{"compound": "ordered InSb₀.₅As₀.₅", "space_group": "P4̄m2", "method": "PET-MAD-S 1.6 (machine-learned potential)", "mean atomic volume [Å^3/atom]": 31.6}
{"compound": "ordered In₀.₅Al₀.₅P", "space_group": "P4̄m2", "system": "uniaxial [001] strain of +2.4%", "method": "DFT (PBEsol)", "mean atomic volume [Å^3/atom]": 22.9}
{"compound": "ordered MgS₀.₅Se₀.₅", "space_group": "P4̄m2", "system": "uniaxial [001] strain of -0.8%", "method": "DFT (PBEsol)", "mean atomic volume [Å^3/atom]": 24.2}
{"compound": "Mg₂GdPt₉", "space_group": "P4/mbm", "method": "PBE+U", "mean atomic volume [Å^3/atom]": 17.8}
{"compound": "WMo₂", "space_group": "Fmmm", "system": "uniaxial [010] strain of +2%", "method": "EAM (force field)", "mean atomic volume [Å^3/atom]": 15.9}
{"compound": "FeCo₃S₈", "space_group": "R3̄", "system": "under biaxial strain of +2% in the (0001) plane", "method": "DFT (PBE)", "mean atomic volume [Å^3/atom]": 14.0}
{"compound": "CoCu", "space_group": "P63/mmc", "method": "DFT (PBE)", "mean atomic volume [Å^3/atom]": 11.4}
{"compound": "ordered Ga₀.₇₅Al₀.₂₅Sb", "space_group": "Amm2", "method": "DFT (LDA)", "mean atomic volume [Å^3/atom]": 28.0}
{"compound": "Pb₄C₃Ge", "space_group": "R3m", "method": "rev-vdW-DF2", "mean atomic volume [Å^3/atom]": 22.1}
{"compound": "ordered Hf₀.₅Ti₀.₅N", "space_group": "C2/m", "method": "DFT (PBEsol)", "mean atomic volume [Å^3/atom]": 10.4}
{"compound": "VS₂ (vanadium disulfide)", "space_group": "P4₂/mnm", "method": "PET-OMat-S (machine-learned potential)", "mean atomic volume [Å^3/atom]": 17.6}
{"compound": "CsCl-type ruthenium aluminide", "method": "DFT (r2SCAN)", "mean atomic volume [Å^3/atom]": 13.3, "expt.": "volume = 13.39 Å³/atom (diffraction)"}
{"compound": "Ca₃Al", "space_group": "Fm3̄m", "method": "revTPSS", "mean atomic volume [Å^3/atom]": 30.9}
{"compound": "Ga₄PN₃", "space_group": "P4̄3m", "method": "DFT (PBE)", "mean atomic volume [Å^3/atom]": 13.8}
{"compound": "rock salt indium monotelluride", "system": "at p = 2 GPa", "method": "PET-OMat-S (machine-learned potential)", "mean atomic volume [Å^3/atom]": 29.7, "expt.": "InTe (Fm-3m) at ambient pressure: volume = 29.22 Å³/atom (diffraction)"}
{"compound": "ordered TiCl₁.₅I₁.₅", "space_group": "Amm2", "system": "uniaxial [100] strain of -0.5%", "method": "PBE+D3(BJ)", "mean atomic volume [Å^3/atom]": 29.4}
{"compound": "Ba₂LaTaO₆", "space_group": "R3̄", "system": "under biaxial strain of -2% in the (0001) plane", "method": "PET-OMat-S (machine-learned potential)", "mean atomic volume [Å^3/atom]": 16.3}
{"compound": "cinnabar-type mercuric telluride", "system": "under biaxial strain of +2.25% in the (0001) plane", "method": "DFT (r2SCAN)", "mean atomic volume [Å^3/atom]": 33.9, "expt.": "unstrained HgTe (F-43m): volume = 33.70 Å³/atom (diffraction)"}
{"compound": "Sr2TiSnO6", "space_group": "P4/mmm", "method": "rigid-ion Morse (force field)", "mean atomic volume [Å^3/atom]": 12.8}
{"compound": "Al3PAs2", "space_group": "I-4m2", "method": "GFN1-xTB (tight binding)", "mean atomic volume [Å^3/atom]": 21.5}
{"compound": "TiCoNi₂Al₂", "space_group": "P3m1", "system": "under biaxial strain of +3% in the (0001) plane", "method": "WC", "mean atomic volume [Å^3/atom]": 12.6}
{"compound": "antiperovskite Cr₃GaN", "method": "LAK", "mean atomic volume [Å^3/atom]": 11.4}
{"compound": "MnB₂ (manganese diboride)", "space_group": "P6/mmm", "method": "DFT (PBEsol)", "remark": "not the ground state", "mean atomic volume [Å^3/atom]": 7.4, "expt.": "volume = 7.92 Å³/atom (diffraction)"}
{"compound": "HfGeO₄ (hafnium germanate)", "space_group": "P4̄m2", "method": "MACE-MPA-0 (machine-learned potential)", "mean atomic volume [Å^3/atom]": 10.8, "expt.": "HfGeO4 (I41/a): volume = 10.34 Å³/atom (diffraction)"}
{"compound": "Sr₃Co₂MoO₉", "space_group": "P6₃/mmc", "method": "PBE+U", "mean atomic volume [Å^3/atom]": 12.0}
{"compound": "W₂MoS₆", "space_group": "P3m1", "system": "under biaxial strain of -3% in the (0001) plane", "method": "PET-MAD-S 1.6+D3(BJ) (machine-learned potential)", "mean atomic volume [Å^3/atom]": 17.0}
{"compound": "HfSiO4", "space_group": "Cmmm", "system": "-1% biaxial strain in the (001) plane", "method": "DFT (PBE)", "mean atomic volume [Å^3/atom]": 10.2, "expt.": "unstrained HfSiO4 (I41/amd): volume = 10.73 Å³/atom (diffraction)"}
{"compound": "Li₂MoF₆ (lithium hexafluoromolybdate(IV))", "space_group": "P4₂/mnm", "method": "PET-OMat-S+D3(BJ) (machine-learned potential)", "mean atomic volume [Å^3/atom]": 11.3, "expt.": "volume = 11.21 Å³/atom (diffraction)"}
{"compound": "PbSnSTe", "space_group": "R3m", "system": "-1.2% biaxial strain in the (0001) plane", "method": "PET-OMat-S (machine-learned potential)", "mean atomic volume [Å^3/atom]": 29.8}
{"compound": "ordered In₀.₅Ga₀.₅As₀.₅Sb₀.₅", "space_group": "Cm", "method": "rVV10", "mean atomic volume [Å^3/atom]": 30.3}
{"compound": "BaPbSn₂O₆", "space_group": "Pmm2", "method": "MACE-MPA-0+D3(BJ) (machine-learned potential)", "mean atomic volume [Å^3/atom]": 14.2}
{"compound": "Sr₂ZnTeO₆", "space_group": "C2/m", "system": "under biaxial strain of -0.75% in the (001) plane", "method": "DFT (PBEsol)", "mean atomic volume [Å^3/atom]": 12.5}